## In3AlGa2P3As3 in Cm, (010) surface, 12.2 Å film
HSE06@PBE results
theoretical E$_g$ (direct): 1.801 eV

## monoclinic Al4 As3 P1(0 1 0) in Cm, 10.0 Å thick layer
HSE06@PBE results
theoretical E$_g$ (direct): 1.828 eV

## In2GaPAs2 in P3m1, (11-20) surface, 4.2 Å film
DFT-HSE06 results
theoretical E$_g$ (direct): 2.462 eV

## MoSeTe in P-3m1, sheet, 3 layers
GLLB-SC results
theoretical E$_g$ (direct): 1.500 eV

## YScInN3 in I4mm, (110) surface, 9.4 Å film
DFT (LDA) results
theoretical E$_g$ (direct): 0.836 eV

## monoclinic Ge1 O4 Si1(0 0 1) in P2$_1$, 21.1 Å thick layer
DFT-PBE results
theoretical E$_g$ (direct): 2.931 eV

## monoclinic hafnium germanate(0 0 1) in P2/c, 4.9 Å thick layer
HSEsol results
theoretical E$_g$ (direct): 4.284 eV

## hexagonal C2 Ga1 V1 in P6$_3$mc
PW91 results
theoretical E$_g$ (direct): 1.024 eV

## rhombohedral germanium monosulfide in R3m, two-dimensional crystal, thickness of 3 layers
PBE0@PBE results
theoretical E$_g$ (direct): 2.572 eV
experimental value: bulk GeS (Pnma): smallest direct gap = 1.59 eV (single crystal, 295 K, photoreflectance)

## orthorhombic Hg2 O4 Si1 in Fddd, two-dimensional crystal, layer number N = 1
HSE06@PBE results
theoretical E$_g$ (direct): 4.577 eV

## orthorhombic antimony selenide in Pnma, two-dimensional crystal, thickness of 2 layers
HSE06@PBE results
theoretical E$_g$ (direct): 1.357 eV
experimental value: bulk Sb2Se3 (orthorhombic, Pnma): smallest direct gap = 1.17 eV (298 K)

## trigonal S3 Se1 Sn2 in P$\bar{3}$m1
r2SCAN+rVV10 results
theoretical E$_g$ (direct): 1.521 eV

## wurtzite InP in P63mc, (11-20) surface, 4.2 Å film
DFT-r2SCAN results
theoretical E$_g$ (direct): 2.309 eV
experimental value: InP (P63mc): band gap = 1.42 eV (nanostructure, 300 K, photoluminescence)

## ZrSSe in P-3m1, sheet, 4 layers
DFT-HSE06 results
theoretical E$_g$ (direct): 1.973 eV

## gallium antimonide, slab cut parallel to the (110) plane, thickness of about 11 Å, with substitution of the outermost Sb by As
PBE0@PBE results
theoretical E$_g$ (direct): 1.523 eV

## tetragonal Al1 Ga1 O6 Te1(1 0 0) in P$\bar{4}$2$_1$m, 6.9 Å thick layer
HSE06@PBE results
theoretical E$_g$ (direct): 2.805 eV